{"formula": "FeGa₂Te₄", "sg": "P4̄2m", "case": "+2% biaxial strain in the (001) plane", "xc": "MACE-MPA-0 (machine-learned potential)", "volume per atom [Å³ per atom]": 31.6}
{"formula": "K₅CuSe₃", "sg": "P6̄2m", "case": "-0.75% biaxial strain in the (0001) plane", "xc": "DFT (PBEsol)", "volume per atom [Å³ per atom]": 34.2}
{"formula": "Rh₃Si₂", "sg": "P3̄m1", "case": "+2% biaxial strain in the (0001) plane", "xc": "LAK", "volume per atom [Å³ per atom]": 14.6}
{"formula": "Sc₅Cr₂B₂C₅", "sg": "Cmmm", "xc": "DFT (PBE)", "volume per atom [Å³ per atom]": 12.2}
{"formula": "Pt2Si", "sg": "P-62m", "case": "+1.2% biaxial strain in the (0001) plane", "measured": "unstrained Pt2Si (I4/mmm): volume = 15.49 Å³/atom (diffraction)", "xc": "PW91", "volume per atom [Å³ per atom]": 15.1}
{"formula": "Mo₄Mn₆Fe₇C₅", "sg": "Cm", "xc": "DFT (PBE)", "volume per atom [Å³ per atom]": 10.4}
{"formula": "ilmenite-type LiNbO3", "sg": "R-3", "measured": "volume = 11.26 Å³/atom (diffraction)", "xc": "revPBE", "volume per atom [Å³ per atom]": 11.8}
{"formula": "KFeSe₂", "sg": "C2/c", "xc": "DFT (PBE)", "remark": "not the ground state", "volume per atom [Å³ per atom]": 27.7}
{"formula": "MgInAlO₄", "sg": "R3m", "xc": "DFT (PBE)", "volume per atom [Å³ per atom]": 11.5}
{"formula": "Cs₂LiLuCl₆", "sg": "Fm3̄m", "xc": "WC", "volume per atom [Å³ per atom]": 27.5}
{"formula": "CoPt₂NiAl₄", "sg": "Amm2", "xc": "PET-OMat-S (machine-learned potential)", "volume per atom [Å³ per atom]": 13.4}
{"formula": "A15 V3Si", "sg": "Pm-3n", "case": "at 12 GPa", "measured": "V3Si (Pm-3n) at ambient pressure: volume = 13.24 Å³/atom (diffraction)", "xc": "DFT-LDA", "volume per atom [Å³ per atom]": 11.7}
{"formula": "Sr₃HfMn₂O₉", "sg": "P4mm", "case": "-1.5% biaxial strain in the (001) plane", "xc": "r2SCAN meta-GGA", "volume per atom [Å³ per atom]": 11.9}
{"formula": "HfAs", "sg": "Fm3̄m", "xc": "DFT (PBEsol)", "volume per atom [Å³ per atom]": 19.3}
{"formula": "TaOS", "sg": "Cmmm", "xc": "CHGNet 0.3.0 (machine-learned potential)", "volume per atom [Å³ per atom]": 15.4}
{"formula": "TiCoSi", "sg": "Pnma", "case": "+3% uniaxial strain along [010]", "xc": "PET-MAD-S 1.6 (machine-learned potential)", "volume per atom [Å³ per atom]": 12.9}